Computed values

PET-MAD-S 1.6 (machine-learned potential) run on TiNbCN [Cm, no. 8] finished: Hill-averaged shear modulus G_H = 154.7 GPa, VRH-averaged elastic modulus E = 385.3 GPa, ν_H = 0.246, v_L (polycrystal) = 8.339 km/s, polycrystalline shear wave velocity = 4.841 km/s, Debye temperature (elastic) = 730.5 K; vs lab value: TiNbCN (alloy, Fm-3m): Young's modulus 460 GPa (sound velocity), Poisson's ratio 0.22 (sound velocity)